Relaxed structures from a DFT study of Ba on Sn's site in SnO2 (P42/mnm)

They can include metastable forms and reference structures, such as a clean host or a free molecule. Learned potentials proposed many of the starting structures, and made any amorphous part.

A periodic cell (BaO48Sn23), relaxed in HSE06 with forces of up to 0.12 eV/Å left:
72
Lattice="9.5187 0 0 0 9.5187 0 0 0 9.6027" pbc="T T T"
O 1.733 1.508 0.002
O 3.352 3.389 0.003
O 3.938 0.95 1.606
Sn 2.464 2.399 1.608
Sn 6.974 2.491 1.608
O 0.955 3.82 1.595
O 5.621 3.913 1.587
O 8.57 5.578 1.611
O 3.799 5.73 1.649
Sn 7.115 7.055 1.589
Sn 2.35 7.182 1.611
O 5.718 8.593 1.599
O 0.941 8.578 1.725
O 8.622 1.342 2.066
O 1.54 1.425 3.21
O 6.162 1.508 3.22
O 3.32 3.307 3.226
O 8.057 3.299 3.199
Sn 0.055 4.744 3.193
Sn 4.742 4.772 3.217
O 1.488 6.186 3.213
O 6.217 6.199 3.209
O 3.343 8.046 3.219
O 8.066 8.057 3.166
Sn 4.779 9.498 3.207
Sn 0.089 9.454 3.258
O 3.868 0.905 4.823
O 8.635 0.884 4.796
Sn 2.392 2.342 4.813
Sn 7.169 2.351 4.797
O 0.914 3.783 4.795
O 5.691 3.826 4.798
O 3.848 5.672 4.797
O 8.615 5.652 4.771
Sn 2.416 7.103 4.797
Sn 7.176 7.127 4.78
O 0.98 8.538 4.797
O 5.736 8.604 4.799
Sn 0.064 9.43 6.335
O 1.462 1.452 6.428
O 6.222 1.461 6.396
O 3.32 3.302 6.385
O 8.012 3.357 6.374
Sn 0.021 4.74 6.387
Sn 4.747 4.777 6.377
O 1.475 6.174 6.375
O 6.213 6.199 6.368
O 3.333 8.031 6.381
O 8.093 7.978 6.383
Sn 4.775 9.463 6.402
O 8.176 0.898 7.526
O 3.789 5.72 7.946
O 0.94 8.578 7.868
O 3.942 0.95 7.983
Sn 2.464 2.404 8.004
Sn 7.028 2.546 7.987
O 0.926 3.801 7.996
O 5.605 3.897 8.007
O 8.569 5.581 7.987
Sn 7.12 7.055 7.986
Sn 2.337 7.169 7.983
O 5.699 8.563 8
Ba 9.207 0.311 9.598
O 6.294 1.425 9.601
O 8.094 3.226 9.596
Sn 0.032 4.753 9.598
Sn 4.638 4.881 9.599
O 1.464 6.216 9.601
O 6.13 6.166 9.591
O 8.01 7.786 9.591
O 3.303 8.056 9.595
Sn 4.767 9.487 9.599

A periodic cell (BaO48Sn23), relaxed in DD-RSH-CAM with forces of up to 0.14 eV/Å left:
72
Lattice="9.5187 0 0 0 9.5187 0 0 0 9.6027" pbc="T T T"
O 6.297 1.435 0.001
O 3.355 3.394 0
O 3.927 0.946 1.604
Sn 2.462 2.41 1.605
Sn 6.976 2.516 1.615
O 0.939 3.821 1.599
O 5.611 3.917 1.589
O 8.571 5.586 1.605
O 3.804 5.72 1.647
Sn 7.105 7.054 1.595
Sn 2.36 7.162 1.615
O 5.709 8.597 1.602
O 0.959 8.557 1.755
O 8.562 1.237 2.066
O 1.519 1.435 3.205
O 6.158 1.519 3.216
O 3.314 3.307 3.222
O 8.035 3.309 3.202
Sn 0.032 4.742 3.196
Sn 4.742 4.773 3.219
O 1.491 6.173 3.217
O 6.214 6.203 3.213
O 3.348 8.034 3.219
O 8.072 8.04 3.177
Sn 4.774 9.503 3.205
Sn 0.108 9.422 3.275
O 3.854 0.902 4.812
O 8.645 0.874 4.797
Sn 2.385 2.35 4.807
Sn 7.155 2.364 4.797
O 0.903 3.788 4.797
O 5.68 3.838 4.797
O 3.854 5.665 4.797
O 8.617 5.665 4.782
Sn 2.432 7.087 4.797
Sn 7.168 7.134 4.787
O 1 8.519 4.797
O 5.731 8.615 4.797
Sn 0.097 9.411 6.318
O 1.479 1.447 6.417
O 6.211 1.483 6.392
O 3.315 3.305 6.381
O 8.001 3.36 6.378
Sn 0.016 4.744 6.389
Sn 4.745 4.777 6.375
O 1.485 6.17 6.374
O 6.212 6.205 6.372
O 3.346 8.027 6.377
O 8.084 8 6.389
Sn 4.778 9.486 6.398
O 8.283 0.958 7.528
O 0.961 8.559 7.838
O 3.799 5.715 7.947
O 3.933 0.949 7.988
Sn 2.465 2.414 7.999
Sn 7.003 2.544 7.98
O 0.922 3.81 7.992
O 5.602 3.908 8.005
O 8.573 5.592 7.99
Sn 7.109 7.056 7.988
Sn 2.356 7.159 7.979
O 5.698 8.579 7.996
Ba 9.268 0.25 9.599
O 1.726 1.553 9.6
O 8.084 3.223 9.593
Sn 0.031 4.753 9.598
Sn 4.642 4.877 9.599
O 1.466 6.217 9.598
O 6.125 6.163 9.594
O 7.966 7.792 9.597
O 3.302 8.053 9.597
Sn 4.766 9.488 9.599

A periodic cell (BaO48Sn23, charge +1, net moment 1 μB), relaxed in DD-RSH-CAM:
72
Lattice="9.5187 0 0 0 9.5187 0 0 0 9.6027" pbc="T T T"
O 1.79 1.415 0.004
O 6.295 1.432 0.004
O 3.316 3.354 0.002
O 3.888 0.953 1.582
Sn 6.974 2.517 1.617
O 0.941 3.776 1.578
O 5.589 3.906 1.582
O 8.575 5.576 1.607
O 3.787 5.702 1.643
Sn 7.099 7.044 1.596
Sn 2.352 7.167 1.616
O 5.705 8.601 1.602
Sn 2.507 2.466 1.683
O 0.962 8.58 1.746
O 8.606 1.292 2.058
O 1.538 1.45 3.198
O 6.154 1.512 3.206
O 8.036 3.305 3.201
Sn 0.027 4.737 3.2
Sn 4.762 4.798 3.224
O 1.486 6.167 3.212
O 6.223 6.214 3.213
O 3.344 8.035 3.215
O 8.071 8.052 3.161
Sn 4.77 9.499 3.207
O 3.336 3.336 3.266
Sn 0.105 9.435 3.274
O 3.85 0.901 4.813
O 8.653 0.879 4.8
Sn 2.381 2.345 4.81
Sn 7.152 2.358 4.797
O 0.904 3.787 4.798
O 5.698 3.853 4.796
O 3.865 5.69 4.797
O 8.617 5.665 4.78
Sn 2.423 7.088 4.797
Sn 7.184 7.147 4.785
O 1.004 8.533 4.795
O 5.729 8.613 4.796
O 3.335 3.333 6.341
Sn 0.096 9.415 6.321
O 1.49 1.464 6.433
O 6.194 1.488 6.395
O 8.002 3.354 6.381
Sn 0.009 4.739 6.386
Sn 4.764 4.801 6.369
O 1.478 6.165 6.381
O 6.219 6.213 6.37
O 3.341 8.028 6.382
O 8.092 7.997 6.395
Sn 4.772 9.484 6.394
O 8.257 0.947 7.524
Sn 2.509 2.468 7.929
O 0.965 8.585 7.852
O 3.894 0.954 8.012
Sn 7 2.549 7.976
O 0.924 3.76 8.019
O 5.573 3.893 8.012
O 8.578 5.582 7.988
O 3.781 5.698 7.951
Sn 7.105 7.048 7.982
Sn 2.347 7.163 7.979
O 5.694 8.586 7.993
Ba 9.187 0.216 9.601
O 8.08 3.224 9.589
Sn 0.021 4.76 9.597
Sn 4.63 4.872 9.599
O 1.46 6.216 9.599
O 6.119 6.162 9.592
O 7.971 7.776 9.594
O 3.297 8.058 9.598
Sn 4.783 9.477 9.599
